DFT results

When AlHf4N4 (I4/m) (at 4 GPa) is calculated with HSEsol+SOC, the density of states within about 0.2 eV of the Fermi energy is 0.349 states/eV per atom.
We ran HSE06+D3 on Br1 I1 La2 S2 (Pmm2) and found that its volume per atom is 36.8 Å^3/atom.
When wurtzite cadmium(II) sulfide (+1% strain applied along the [0001] axis) is calculated with optB88-vdW, the volume per atom is 25.9 Å^3/atom. When unstrained CdS (P63mc) is measured, the volume is 25.12 Å³/atom (diffraction).
We ran DFT (r2SCAN) on Al1 C1 N1 Si1 (P3m1) and found that its static dielectric constant ε_0 is 9.4.
We ran PET-OMat-S (machine-learned potential) on In2 Mn1 (P4/mmm) and found that its min. optical phonon freq. at Γ (imag. as negative) is 78.26 cm⁻¹.
When Ba4 Mg1 (I4/m) is calculated with PET-OMat-S (machine-learned potential), the B_0 is 9 GPa.
We ran PBEsol+DMFT on Ga3 Nb1 (I4/mmm) and found that its largest lasting magnetic moment of any d shell in the paramagnetic regime is 0.061 μ_B, its maximum short-time (τ = 0) d-shell moment is 1.713 μ_B and its quasiparticle mass renormalisation is 1.085.
When Cl4 Cs1 H2 K1 (I422) is calculated with DFT-PBEsol, the static dielectric constant ε_0 is 11.2.
We ran PET-MAD-S 1.6+D3(BJ) (machine-learned potential) on ZnGa2SnN4 (I-42m) and found that its volume per atom is 12.3 Å^3/atom.
We ran DD-PBE0 on NiAs-type baria and found that its calculated bandgap energy is 4.27 eV. As measured, BaO (NaCl structure, Fm-3m) has a band gap of 3.98 eV (2 K, direct, at X).
When Fe2 Ti3 Zn1 (P4/mmm) (under 7.5 GPa) is calculated with hybrid DFT (HSE06), the calculated bandgap energy is 0.00 eV.
When Cs3 F1 O4 Te1 (P-43m) (+3% biaxial strain parallel to (111)) is calculated with r²SCAN+D4, the min. optical phonon freq. at Γ (imag. as negative) is 27.70 cm⁻¹, the mean high-frequency relative permittivity is 2.425, the n_avg (long-wavelength limit, mean over directions) is 1.557 and the n_e − n_o is 0.002.